Calculated properties

| Compound | Space group | System | Functional | Remark | Result | lab value |
|---|---|---|---|---|---|---|
| Al1 Au2 O4 Pb1 | P-6m2 | +1% (0001) biaxial strain | PET-OMat-S (machine-learned potential) | - | volume 14.4 Å³ per atom | - |
| Bi1 La1 Na1 | I4/mmm | - | MACE-MPA-0 (machine-learned potential) | - | shear modulus (Hill average) 12.91 GPa; Young's modulus (Hill average) 32.84 GPa; elastic constant C11 42.54 GPa; elastic constant C12 10.62 GPa; elastic constant C13 14.67 GPa; elastic constant C33 53.01 GPa | - |
| Al6 As3 P2 Sb1 | Cm | uniaxial strain ∥ [001]: +1.6% | PBE | - | volume 23.8 Å³ per atom | - |
| Fe1 Mn1 P2 S6 | C2 | uniaxially strained by +2.25% along [010], zero transverse strain | rev-vdW-DF2 | - | density of states within about 0.2 eV of the Fermi level 0.699 states/eV per atom; spin polarisation near the Fermi level -9.87 %; largest spin moment on one atom 3.971 μB; energy relative to the unstrained cell 2.482 meV/atom; uniaxial stress, positive in tension 1.993 GPa | - |
| Co1 Cu1 Nb1 | Imma | uniaxial strain ∥ [001]: -2.4% | PBEsol | - | computed band gap 0.00 eV | - |
| silica | P6_322 | +1.2% (0001) biaxial strain | PBE | - | volume 16.6 Å³ per atom | unstrained SiO2 (P3221): volume 12.58 Å³/atom (298 K, diffraction) |
| In3CuS3Te2 | P-62m | - | PBE | - | density 4.061 g/cm³; mean distance to the nearest neighbour 2.457 Å; lattice constant a 9.355 Å; lattice constant c 4.098 Å; mean distance from the In site to its 2 nearest neighbours 2.489 Å | - |
| zinc silicon nitride | R3m | - | LDA | - | volume 10.2 Å³ per atom | - |
| In7 Te10 | R32 | -2.4% (11-20) biaxial strain | PBEsol | - | volume 34.4 Å³ per atom | unstrained In7 Te10 (R32): volume 35.52 Å³/atom (diffraction) |
| C1 Nb1 P1 V1 | P-6m2 | - | PBEsol | - | volume 12.1 Å³ per atom | - |
| β-tin monosulfide | - | - | LDA | - | computed smallest direct gap 0.505 eV | SnS (α, orthorhombic): smallest direct gap 1.3 eV |
| Fe1 Ni1 Pd1 Pt1 | Cmmm | -0.75% (001) biaxial strain | PBE | - | net moment 1.06 μB per atom | - |
| HfSiC2 | R3m | at 9 GPa | PBE | - | lattice constant a 3.256 Å; lattice constant c 16.61 Å; density 7.533 g/cm³; mean distance to the nearest neighbour 1.947 Å; shortest distance from Si to its first shell of neighbours 1.869 Å; longest distance from Si to its first shell of neighbours 1.962 Å | - |
| MgLa2O4 | I4/mmm | +2.25% shear strain between [110] and [001] | PBEsol | doubtful | hole mass (harmonic mean over directions) 1.689 m_e | - |
| Ag1 Ni1 | P4/mmm | - | EAM (force field) | - | volume 14.5 Å³ per atom | - |
| K2 O6 Ta1 V1 | P4/mmm | - | PBEsol | - | density 5.686 g/cm³; mean distance to the nearest neighbour 2.075 Å; lattice constant a 3.912 Å; lattice constant c 7.747 Å; mean distance from the V site to its 6 nearest neighbours 1.926 Å | - |